Computed values

| crystal | space group | system | measured | theory | remark | result |
|---|---|---|---|---|---|---|
| α-quartz silicon(IV) oxide | No. 154 | Nb_Si, charge -1, spin 1, about C2 symmetry, nucleus: Si with 4 O at 1.58 to 1.63 Å, 3.17 Å from the atom with the most spin, mean of 2 alike | - | r²SCAN on HSE06 geometries | the isotropic part lacks core polarization | isotropic HFCC of ²⁹Si -9.57 MHz; axial spin-dipolar term b of the ²⁹Si A-tensor (A∥ = a_iso + 2b) -0.84 MHz |
| 1.5×10²¹ cm⁻³ In-doped Si3Ge (P-4m2 host, Ge-site dopant fraction 12.5%) | - | ordered alloy supercell, periodic charge-neutral doping, pristine r2SCAN lattice constants, SOC not included | - | r2SCAN | the same calculation in HSE06 missed its lab check; the mass is rough, as the band is strongly mixed | m*_opt (holes) 0.381 m_0; bare free-carrier plasmon energy 2.34 eV |
| the reaction CH3NC(CH3)NC* → CH3CNCH3* + CN* on Al/Rh-terminated RhAl(110) | - | - | - | harmonic transition-state theory on r²SCAN+rVV10//rev-vdW-DF2 | the same calculation in rev-vdW-DF2 missed its lab check on barriers; a lower minimum than the products' lies just after the saddle | log10 kb (s⁻¹ per site, unit coverages) at 300 °C 2.9 |
| wurtzite aluminium nitride | - | Ta_Al | - | DD-RSH-CAM | - | PL FWHM (300 K, hole capture, initial charge +1) 0.67 eV |
| isolated neutral Cs–Hg atom pair | - | most stable electronic state found, E = 0 for the dissociated atoms | - | scalar-relativistic r²SCAN | not checked against measurements | E_int at R = 0.4 Å 9220.4 eV; E_int at R = 0.45 Å 6468.6 eV; E_int at R = 0.5 Å 4696.3 eV; E_int at R = 0.6 Å 2630.0 eV; E_int at R = 0.7 Å 1528.0 eV; E_int at R = 0.8 Å 932.9 eV |
| tetragonal BaTiO3 | P4mm | interstitial C | - | r²SCAN with HSE06 band edges | the perfect host is probably unstable at 0 K; a lower state may be missing; the host's gap is unsure; the carriers probably lie mostly on the host's atoms | (0/-1) charge transition level above the VBM 2.88 eV; (0/-1) charge transition level below the CBM 0.43 eV |
| an interstitial O2 molecule in amorphous In-Ga-Zn oxide (In:Ga:Zn = 10:1:1) | - | at a site beside a void where it rests at charge 0 as a triplet O2 molecule, with O bonded to In at 2.54 Å, and O bonded to Zn at 2.39 Å, Fermi level at the conduction band minimum, against O2 gas | - | HSE06 | a learned potential made the glass; not checked against measurements, and a related check on crystals missed; without dispersion; one site in one model | formation energy in charge state 0 1.40 eV; formation energy in charge state -1 0.68 eV; formation energy in charge state -2 0.55 eV |
| Al3Pt2 | No. 164 | - | formation enthalpy = -475 kJ/mol (quoted from the de Boer and Pretorius compilations) | rev-vdW-DF2 | - | heat of formation -0.99 eV/atom |
| wurtzite GaN with Zn on 8.33% of the cation sites and Hf on 8.33% of the cation sites | - | stress-free, one quasi-random Ga40Zn4Hf4N48 cell, single domain | - | HSE06 | the same calculation in r2SCAN+rVV10 missed its lab check | d33 piezoelectric coefficient 5.0 pm/V; d31 piezoelectric coefficient -2.2 pm/V; d15 piezoelectric coefficient -3.0 pm/V; d33,f (clamped film, along c) 3.57 pm/V |
| ZnEt2 adsorbed on bare RuAl(110) | - | coverage 1.00 per nm², intact | - | vdW-DF2 | at best metastable, as a reacted form is lower in r2SCAN+rVV10 | shortest Zn(adsorbate)-Ru(surface) bond length 2.82 Å |
| gaseous Mo(CO)2(PMe3) | - | name: dicarbonyl(trimethylphosphine)molybdenum | - | ωB97M-V//ωB97X-D3(BJ) | - | cation relaxation energy (E_relaxed − E_neutral geometry) -0.39 eV; energy of the relaxed anion relative to the anion at the neutral geometry -0.03 eV |
| rock-salt GaN co-doped with 16.7 at.% Zn and 8.33 at.% Ta (cation basis) | - | σ = 0, single SQS configuration, Ga36Zn8Ta4N48 | - | LDA | the same calculation in r2SCAN+rVV10 missed its lab check | total energy difference with respect to the wurtzite phase 667.5 meV per formula unit |